DFT results

Bi2VTi4 in I4/mcm by MACE-MPA-0 (machine-learned potential) -> elastic constant C44 32.51 GPa, Poisson's ratio (Hill average) 0.277, longitudinal speed of sound in a polycrystal 4.151 km/s, transverse speed of sound in a polycrystal 2.305 km/s, elastic Debye temperature 281.7 K
VCaF4 in I4_1md, point defect Cl_F (next to 1 Ca and 2 V), 1 in 16 by PBEsol -> calculated widest gap near the Fermi level 0.894 eV, calculated gap between filled and empty levels 0.894 eV
cubic GaMo4Se8, point defect Zn_Ga, 1 in 4 by PBEsol -> substitution energy 0.3 eV
C15 Cr2Ti by PBEsol -> volume 13 Å³/atom; vs experiment: Cr2Ti (P63/mmc): volume 14.05 Å³/atom (diffraction)
CuAu8 in I4/mmm by r²SCAN -> lattice constant a 8.747 Å, lattice constant c 3.985 Å
Cu3FrS2 in P-3m1 by AK13 -> calculated widest gap near the Fermi level 2.309 eV, calculated gap between filled and empty levels 2.309 eV
Cu2Au3Zr3 in P-62m, point defect Nb_Zr, 1 in 9 by rev-vdW-DF2 (remark: doubtful: it includes the strain energy of another functional's geometry) -> substitution energy 1.1 eV
Al2W3Zr3C4 in P-3m1, point defect C_Al^×, 48-atom cell, from the pure elements by HSE06 (remark: doubtful: it includes the strain energy of another functional's geometry) -> defect formation energy 4.4 eV